Calculations on orthorhombic Mn3O4 (Cmmm) with r²SCAN yield a mean atomic volume of 11.1 Å3/atom. Experimentally, Mn3O4 (I41/amd) has a volume of 11.16 Å³/atom (diffraction). Calculations on hexagonal Re2Be3B (P63/mmc) with r²SCAN yield a shear elastic modulus of 166.4 GPa and an elastic modulus (E) of 418 GPa. With r²SCAN, we obtain for cubic Sr2AgBi (Fm-3m) a calculated density of 6.30 g/cm3, a decomposition energy (negative if stable) of 75 meV atom⁻¹ and an energy of cohesion of 2.91 eV atom⁻¹. Calculations on Rb2SnBr6 (C2/m) with vdW-DF3-opt2 yield a formation energy per atom of -1.20 eV atom⁻¹. With GGA-PBE, we obtain for rhombohedral Sr2NCl (R-3m) a mean atomic volume of 23.5 Å3/atom. In experiments on Sr2NCl (R-3m), the volume is 22.81 Å³/atom (diffraction). Calculations on cubic MgSn3 (Pm-3m) with GGA-PBE yield a formation energy per atom of -0.03 eV atom⁻¹. Calculations on trigonal CaMn2SnBi (P3m1) with r²SCAN yield a mean atomic volume of 27.2 Å3/atom. With r2SCAN+U+rVV10, we obtain for orthorhombic WNCl2 (Imm2) a net magnetic moment μ of 0.00 μB/atom. With r²SCAN, we obtain for half-Heusler LaPdBi a calculated VBM–CBM gap of 0.34 eV. Experiment gives LaPdBi (F-43m) a band gap of 0.05 eV (polycrystal, thermal activation of resistivity above room temperature). With HSE06, we obtain for monoclinic Cr5Ga (C2/m) a calculated minimum vertical gap between the valence and conduction bands of 0.79 eV. Calculations on CsSnAs (P63mc) with HSE06 yield a calculated minimum vertical gap between the valence and conduction bands of 0.65 eV. With r²SCAN, we obtain for Er2RhIr (P4/mmm) a calculated density of 13.67 g/cm3, a decomposition energy (negative if stable) of 13 meV atom⁻¹ and an electronic density of states at the Fermi level N(EF) of 0.43 per eV per atom. Calculations on rhombohedral NaLa3ZnO6 (R-3c) with DD-r2SCANH with spin-orbit coupling yield a calculated VBM–CBM gap of 5.93 eV. With r2SCAN+rVV10, we obtain for orthorhombic RbLaCdTe3 (Cmcm) a −ΔE_rxn for O2 uptake of 7.19 eV per molecule and an O2 mass uptake (step 1) of 0.7 %. With GGA-PBE, we obtain for monoclinic AuIrF8 (C2) a calculated VBM–CBM gap of 0.19 eV. Calculations on LiGeI3 (P3m1) with r2SCAN+D4 yield a net magnetic moment μ of 0.00 μB/atom.